MACE-MPA-0 (machine-learned potential) run on Li2NiIn [F-43m, no. 216], neutral indium-on-lithium antisite (next to 4 In and 4 Li), 32-atom cell, from the pure elements finished: formation energy = 0.47 eV
PBE+D3(BJ) run on TiCl4 [P2/c, no. 13] finished: volume = 25.1 Å³/atom [experiment: TiCl4 (P21/c): volume 29.62 Å³/atom (150 K, diffraction)]
AM05 run on SrPtAs [P63/mmc, no. 194], gallium replacing arsenic, 1 in 8 (remark: doubtful) finished: density of electronic states g(E) within roughly 0.4 eV on either side of the Fermi level = 0.508 states/eV per atom
GGA-PBE run on GaAl2 [I4/mmm] finished: unit cell dimension a = 2.924 angstrom, c-axis lattice parameter = 12.04 angstrom, density ρ = 3.990 g/cm³, mean nearest-neighbor separation = 2.861 angstrom, separation of the closest pair of atoms = 2.841 angstrom
HSE03 run on Ga4PAs3 [R3m], (11-20) surface, 10.1 Å film finished: computed energy band gap = 1.33 eV [experiment: Ga4PAs3 (alloy, F-43m): band gap 1.72 eV (film, photoluminescence)]
MACE-MPA-0 (machine-learned potential) run on B6N5P [Cm], C substituting for N (site 3 of 5), 1 in 15 finished: energy of substitution = 1.72 eV
GGA-PBE run on beta-SrSi2 [I41/amd, no. 141] finished: unit cell dimension a = 4.465 angstrom, c-axis lattice parameter = 13.83 angstrom [experiment: a = 4.438, c = 13.83 Å]
GGA-PBE run on TiVO4 [Cmmm, no. 65] finished: volume = 10.4 Å³/atom
GGA-PBE run on TiBiAl2O6 [R3, no. 146] finished: formation energy from the elements = -2.35 eV atom⁻¹
revPBE run on HfZrO4 [P21/m], (001) surface, 21.4 Å film (remark: doubtful: the cells may differ in a second way, such as a distortion that only some of them made, so their differences needn't come from the stated change) finished: E_vac − E_VBM = 5.68 eV
GGA-PBE run on CdInAlS4, sheet (remark: doubtful) finished: electron affinity χ = 4.33 eV
GGA-PBEsol run on CdZnS2 [P3m1, no. 156], neutral sulfur vacancy (next to 1 Cd and 3 Zn), 32-atom cell finished: average nearest-neighbor outward relaxation at the defect site = -0.178 angstrom, max. displacement of host atoms = 0.974 angstrom